{"compound": "CsKNaAs", "space_group": "P-3m1", "system": "on the lattice of CsKNaP", "method": "r2SCAN0", "calculated band gap [eV]": 1.81}
{"compound": "SnS2O8", "space_group": "C2/m", "system": "at 1 GPa", "method": "HSE06 hybrid DFT", "calculated band gap [eV]": 4.85}
{"compound": "Ba2Li2HfS5", "space_group": "C2/m", "method": "PET-MAD-S 1.6 (machine-learned potential)", "volume [Å³/atom]": 23.4}
{"compound": "orthorhombic In3As2Sb", "space_group": "Immm, no. 71", "system": "+3% biaxial strain in the (001) plane, other dimensions held", "method": "HISS", "calculated band gap [eV]": 0.00}
{"compound": "hexagonal CdTe", "method": "WC", "calculated band gap [eV]": 0.69, "experimental value": "CdTe (P63mc): band gap = 1.47 eV (film, UV-Vis absorption)"}
{"compound": "trigonal CdMg5SSe5", "space_group": "P3m1, no. 156", "method": "r2SCAN meta-GGA", "lowest optical phonon at the zone centre (negative if imaginary) [cm⁻¹]": 30.22}
{"compound": "triclinic Na4Tl4As3P", "space_group": "P1, no. 1", "method": "r2SCAN meta-GGA", "volume [Å³/atom]": 27.9}
{"compound": "rhombohedral Au9In3Bi2Sb", "space_group": "R3, no. 146", "system": "at 8 GPa", "method": "r2SCAN meta-GGA", "remark": "doubtful", "longest distance from In to its first shell of neighbours [Å]": 3.405}
{"compound": "purple plague (AuAl2)", "system": "-2% biaxial strain in the (111) plane", "method": "DFT (PBEsol)", "density of states within about 0.2 eV of the Fermi level [states/eV per atom]": 0.296, "mean Fermi velocity [10⁵ m/s]": 10.68, "energy relative to the unstrained cell [meV/atom]": 7.927, "mean in-plane stress, positive in tension [GPa]": -3.702}
{"compound": "orthorhombic Co6GaAl5", "space_group": "Cmmm, no. 65", "system": "+1% biaxial strain in the (001) plane", "method": "DFT (PBEsol)", "density of states within about 0.4 eV of the Fermi level [states/eV per atom]": 0.524, "energy relative to the unstrained cell [meV/atom]": 2.360, "mean in-plane stress, positive in tension [GPa]": 3.170}
{"compound": "rhombohedral CaPd4O8", "space_group": "R-3m, no. 166", "method": "r2SCAN meta-GGA", "density of states within about 0.4 eV of the Fermi level [states/eV per atom]": 0.751}
{"compound": "tetragonal ZrWCoSi2", "space_group": "I-4m2, no. 119", "system": "+1.5% biaxial strain in the (001) plane", "method": "DFT (PBEsol)", "strain normal to the (001) plane [%]": -1.593}